First-principles data

Task: estimate the r2SCAN+rVV10 result for As$_{2}$Mn$_{3}$O$_{2}$Sr$_{2}$ (I4/mmm, #139).
Answer: formation energy from the elements -1.70 eV/atom

Q: What does r2SCAN give for indium monobismuthide (P4/nmm, #129)?
A: The net spin moment is 0.00 Bohr magnetons per atom.

Q: What does r2SCAN give for ScRh6Si3P (P-6m2)?
A: The net spin moment is 0.00 Bohr magnetons per atom.

Task: estimate the r2SCAN result for CsCl-type AgGd.
Answer: shear modulus 28 GPa and elastic modulus 74 GPa

Q: What does PBEsol against the same mixture give for Co$_{5}$Cu$_{2}$Li$_{2}$O$_{10}$ (P-3m1, #164) (compare: mixture)?
A: The formation energy with respect to competing phases (PBEsol) is 27 meV atom⁻¹.

Q: What does r2SCAN+rVV10 give for Ca$_{7}$N (C2/m, #12)?
A: The formation energy from the elements is -0.31 eV/atom.

Task: estimate the r2SCAN result for As$_{4}$K$_{4}$Ra$_{2}$Sn (Cc, #9).
Answer: formation energy from the elements -0.81 eV/atom

Task: estimate the r2SCAN+rVV10 result for Cu$_{2}$S$_{2}$Zn (I-42d, #122).
Answer: net spin moment 0.00 Bohr magnetons per atom

Task: estimate the r2SCAN result for Fe$_{2}$RhSi (R-3m, #166).
Answer: net spin moment 1.29 Bohr magnetons per atom

Task: estimate the r2SCAN result for Al$_{4}$CePt$_{4}$ (Cmme, #67).
Answer: formation energy from the elements -1.13 eV/atom

Q: What does PBE give for Si$_{3}$Ti$_{2}$Zr$_{3}$ (P6$_{3}$/mcm, #193)?
A: The formation energy from the elements is -0.86 eV/atom.

Task: estimate the PBEsol+DMFT at 600 K with a fixed double counting, paramagnetic result for SbV$_{2}$ (I4/mmm, #139) (double counting: fixed, kelvin: 600).
Answer: charge gap of the paramagnetic DMFT solution 0.0 eV, DFT+DMFT mass enhancement factor 1.7, DMFT-calculated electronic heat capacity coefficient per f.u. 9.4 mJ/(mol K²), largest long-lived local moment along one axis in paramagnetic DMFT 0.7 μB and largest equal-time local moment along one axis in DMFT 2.08 μB

Experiment gives AgF2 (Pbca) a volume of 13.59 Å³/atom (diffraction).
Task: estimate the r2SCAN result for argentic fluoride (C2/c, #15).
Answer: volume per atom 15.4 Å3/atom

Q: What does r2SCAN give for LiHf3H8 (Pm-3m)?
A: The formation energy from the elements is -0.52 eV/atom.

Task: estimate the PBE result for BOs$_{2}$Ta (Cmcm, #63).
Answer: crystallographic density D$_{x}$ 18.31 g/cm³, E$_{compound}$ − E$_{competing}$ phases 121 meV atom⁻¹, E$_{coh}$ per atom 8.09 eV/atom and Fermi-level density of states 0.74 per eV per atom

In the lab, ZnIn2S4 ((III)a layered polytype, R3m) shows a density of 4.42 g/cm³.
Task: estimate the r2SCAN+rVV10 result for ZnIn2S4 (R-3m) (no spin).
Answer: crystallographic density D$_{x}$ 4.31 g/cm³, E$_{coh}$ per atom 3.48 eV/atom and Fermi-level density of states 0.077 per eV per atom

Task: estimate the r2SCAN result for Mn2Ga2O7 (Fd-3m).
Answer: net spin moment 0.55 Bohr magnetons per atom

Task: estimate the r2SCAN+rVV10 result for NiCr(CN2)2 (Pnnm).
Answer: current spin polarization P (maximized over direction) 0.0 %, maximal altermagnetic spin-splitting energy 0.00 eV, avg. altermagnetic splitting ΔE$_{avg}$ 0.000 eV and energy of the lowest non-altermagnetic order relative to the lowest altermagnetic order -39.6 meV per magnetic atom

Q: What does r2SCAN+rVV10 give for Au$_{2}$Cs$_{3}$N$_{12}$Rb$_{3}$ (C2/m, #12)?
A: The net spin moment is 0.00 Bohr magnetons per atom.

Q: What does r2SCAN+U give for Mn2FeO5(OH) (P21)?
A: The maximum local magnetic moment is 3.88 μB, the magnetisation μ$_{0M}$ is 0.00 T and the E(lowest non-FM order) − E(FM) is -42 meV per magnetic atom.

Task: estimate the r2SCAN result for CuLi$_{2}$Mn$_{3}$P$_{3}$ (Pmmn, #59).
Answer: crystallographic density D$_{x}$ 4.17 g/cm³, E$_{compound}$ − E$_{competing}$ phases 57 meV atom⁻¹, E$_{coh}$ per atom 3.57 eV/atom and Fermi-level density of states 0.06 per eV per atom

Q: What does PBE give for Au$_{3}$I$_{13}$Pb$_{2}$ (R-3, #148)?
A: The volume per atom is 101.1 Å3/atom.

Q: What does PBE give for barium monofluoride (Fm-3m, #225)?
A: The net spin moment is 0.32 Bohr magnetons per atom.

Task: estimate the r2SCAN result for Be$_{4}$ScTi (P-3m1, #164).
Answer: K$_{0}$ 105 GPa

Q: What does HSE06 give for Be4ReN5 (Cc)?
A: The calculated energy band gap is 2.37 eV.

Q: What does r2SCAN+rVV10 give for CdNa$_{2}$Te (Fm-3m, #225)?
A: The volume per atom is 27.2 Å3/atom.

Q: What does r2SCAN+U give for CsNiCrF6 (Imma)?
A: The volume per atom is 15.2 Å3/atom.

Q: What does HSE06 give for F$_{6}$FeKPd (Pmma, #51)?
A: The volume per atom is 15.2 Å3/atom.

Task: estimate the G₀W₀@r2SCAN result for double perovskite Ba$_{2}$O$_{6}$SbY (start: r²SCAN).
Answer: minimum direct band gap E$_{g}$ (G0W0 on r2SCAN) 6.33 eV and smallest vertical gap minus band gap by single-shot GW on r2SCAN orbitals 0.00 eV

Q: What does PBE give for cadmium(II) sulfide (Pm-3m, #221)?
A: The net spin moment is 0.00 Bohr magnetons per atom.

Task: estimate the r2SCAN+rVV10 result for Br$_{2}$NbSeTe (C2/m, #12).
Answer: net spin moment 0.00 Bohr magnetons per atom

When NaFeO2 (R-3m) is measured, the formation enthalpy is -698 kJ/mol, or -1.81 eV/atom (trigonal, 298 K).
Task: estimate the r2SCAN+U+rVV10 result for alpha-NaFeO2 (R-3m).
Answer: formation energy from the elements -1.80 eV/atom